Simulation summary

WCrO6 (P4cc)
functional: DFT (r2SCAN)
formation energy: -1.82 eV/atom

Ti2Pt2SiGe (P-4m2), +1.6% biaxial strain in the (001) plane
functional: DFT-PBE
strain normal to the (001) plane: -1.877 %

KF (Fm-3m), +0.5% uniaxial strain along [111]
functional: DFT-PBEsol
calculated band gap: 6.12 eV
experimental value: unstrained KF (Fm-3m): optical gap = 9.8 eV (lowest absorption peak)

B1 BaO
functional: PBE+D3
hole mass (harmonic mean over directions): 1.031 m_e
shear modulus (Hill average): 37.68 GPa
Young's modulus (Hill average): 96.07 GPa
elastic constant C11: 127.4 GPa
elastic constant C12: 42.92 GPa
experimental value: shear modulus = 35.4 GPa, C11 = 121 GPa (rocksalt), C12 = 48.1 GPa (single crystal, 293 K, ultrasonic)

KLaSn₂O₆ (P4/mmm), (100) in-plane biaxial strain of +1.6%
functional: MACE-MPA-0 (machine-learned potential)
volume: 14.1 Å³/atom

SnSi₂CGe₂ (Imm2)
functional: MACE-MPA-0 (machine-learned potential)
remark: doubtful: it relaxed to a cell whose proportions differ from the given one's by over 8%
volume: 19.4 Å³/atom

InGa₅P₆ (Cm), (001) in-plane biaxial strain of +1.5%
functional: PBE+rVV10L
calculated band gap: 0.93 eV

ZrNb₇N₈ (P2/m)
functional: PET-OMat-S (machine-learned potential)
lowest optical phonon at the zone centre (negative if imaginary): -171.3 cm⁻¹

alpha-BeSO₄, at 8 GPa
functional: mBJ
calculated smallest direct gap: 10.56 eV

Zn₂GeSiN₄ (P2₁), (001) in-plane biaxial strain of +0.5%
functional: HSE06@PBE
calculated band gap: 4.29 eV

sulvanite Cu3NbS4 (P-43m), +2% uniaxial strain along [001]
functional: DFT (LDA)
hole mass (harmonic mean over directions): 0.743 m_e
energy relative to the unstrained cell: 2.504 meV/atom
uniaxial stress, positive in tension: 2.048 GPa

AgCuSnSe₃ (Cm), under uniaxial strain of +1.5% in the [100] direction, other dimensions fixed
functional: DFT-PBEsol
density of states within about 0.2 eV of the Fermi level: 0.094 states/eV per atom
energy relative to the unstrained cell: 1.414 meV/atom
uniaxial stress, positive in tension: 1.327 GPa

NbN (P-62m)
functional: DFT (LDA)
remark: doubtful: it includes the strain energy of another functional's geometry
formation energy: -1.75 eV/atom
experimental value: NbN (phase not stated): formation enthalpy = -235.1 kJ/mol (298 K)

AgIn (P4/mmm), initial symmetry P4/mmm
functional: DFT-PBEsol
density of states within about 0.2 eV of the Fermi level: 0.335 states/eV per atom
mean Fermi velocity: 12.30 10⁵ m/s

Ni4GeSi3 (Amm2), +1.5% biaxial strain in the (001) plane
functional: DFT-PBEsol
density of states within about 0.2 eV of the Fermi level: 0.298 states/eV per atom
energy relative to the unstrained cell: 4.759 meV/atom
mean in-plane stress, positive in tension: 4.318 GPa

Pb₂F₂ClBr (P4mm), uniaxial [100] strain of +3%
functional: optB86b-vdW
electron effective mass: 0.45 m_e

NaAsSSe (R3m)
functional: DFT-PBE
density: 3.930 g/cm³
mean distance to the nearest neighbour: 2.714 Å
lattice constant a: 3.856 Å
lattice constant c: 20.57 Å
mean distance from the As site to its 6 nearest neighbours: 2.673 Å

Rh (Fm-3m)
functional: DFT-PBEsol
lattice constant a: 3.779 Å
density: 12.66 g/cm³
mean distance to the nearest neighbour: 2.672 Å
experimental value: a = 3.8 Å (fcc, 298 K), density = 12.4 g/cm³ (cubic)

ScInTe2H2 (Pmm2)
functional: DFT-PBEsol
volume: 18.7 Å³/atom

Ni₂In₃ (C2/m), at 0.5 GPa
functional: vdW-DF-C09
density of states within about 0.2 eV of the Fermi level: 0.529 states/eV per atom

NbO₂ (I4₁/amd)
functional: revPBE
remark: doubtful: it includes the strain energy of another functional's geometry
formation energy: -2.37 eV/atom
experimental value: NbO2 (I): formation enthalpy = -2.7464 eV/atom (single crystal, 298.15 K, oxygen bomb calorimetry)

CsReSe₄ (I4₁/amd)
functional: DFT-PBE
density: 4.300 g/cm³
mean distance to the nearest neighbour: 2.572 Å
lattice constant a: 7.027 Å
lattice constant c: 19.86 Å
mean distance from the Se site to its first shell of neighbours: 2.288 Å

Zr4InAlC2 (P-6m2)
functional: DFT (LDA)
remark: doubtful: it includes the strain energy of another functional's geometry
formation energy: -0.74 eV/atom

SiGe (P63mc), -1.5% biaxial strain in the (11-20) plane
functional: PET-OMAD-S (machine-learned potential)
lowest optical phonon at the zone centre (negative if imaginary): 49.16 cm⁻¹